PET-OMat-S (machine-learned potential) predicts that NaAlSnTeSe3 (P1) has a volume per atom of 32.9 Å3/atom. vdW-DF3-opt2 gives tetragonal RbF2 (I4/mmm, tetragonal) a volume per atom of 18.6 Å3/atom. PBEsol predicts that MgZn2P2 (P-3m1) has a volume per atom of 17.0 Å3/atom. As measured, PbCl2 (Pnma) at ambient pressure has a volume of 25.91 Å³/atom (diffraction). LDA predicts that cotunnite (PbCl2) (Pnma) (at 4 GPa) has a volume per atom of 22.3 Å3/atom. r2SCAN predicts that orthorhombic ZrTiGe2O8 (Immm, orthorhombic) has a volume per atom of 10.5 Å3/atom. SevenNet-l3i5 (machine-learned potential) gives LuRu2GeSi (Fmm2) a volume per atom of 16.9 Å3/atom. MS1 gives hexagonal PdAgN2 (P63/mmc, hexagonal) a volume per atom of 12.5 Å3/atom. PET-OMat-S (machine-learned potential) gives tetragonal ordered InP0.6Sb0.4 (I-4m2, tetragonal) a volume per atom of 30.2 Å3/atom. optB88-vdW predicts that rhombohedral AlSiS (R-3m, rhombohedral) (at 4 GPa) has a volume per atom of 20.6 Å3/atom. PBEsol+D3(BJ) gives rhombohedral BaCaBiSbO6 (R3, rhombohedral) a volume per atom of 14.5 Å3/atom. When ZnS (8-layer polytype, P63mc) at ambient pressure is measured, the volume is 19.71 Å³/atom (diffraction). r2SCAN predicts that 8H-ZnS (P63mc) (at 12 GPa) has a volume per atom of 17.4 Å3/atom. r²SCAN+SOC gives monoclinic PbSiC (Cm, monoclinic) a volume per atom of 22.6 Å3/atom.